Sc2In2GaN5 (R-3m), neutral N vacancy (next to 6 In), 30-atom cell, from the pure elements by vdW-DF3-opt1 (remark: doubtful: it includes the strain energy of another functional's geometry) -> formation energy E_f 2.0 eV
γ-Sr2GeSe4, P_Se center (3-fold site), 1/16 substitution by HISS -> calculated max. energy gap near E_F 1.741 eV, calculated gap between the highest occupied and lowest unoccupied levels 1.741 eV, total magnetization of the cell 1 μ_B, highest spin moment of any atom 0.444 μ_B; vs expt.: undoped Sr2GeSe4 (Ama2): band gap = 2.0 eV (optical)
MoSi2-type CuZr2(110) surface, 4.5 Å thin film by EAM (force field) -> specific surface energy 1.3 J/m2
MgY3Ir3Zn2 (Amm2), (010) surface, 18.3 Å film by HSE12s (remark: doubtful: it includes the strain energy of another functional's geometry) -> specific surface energy 1.4 J/m2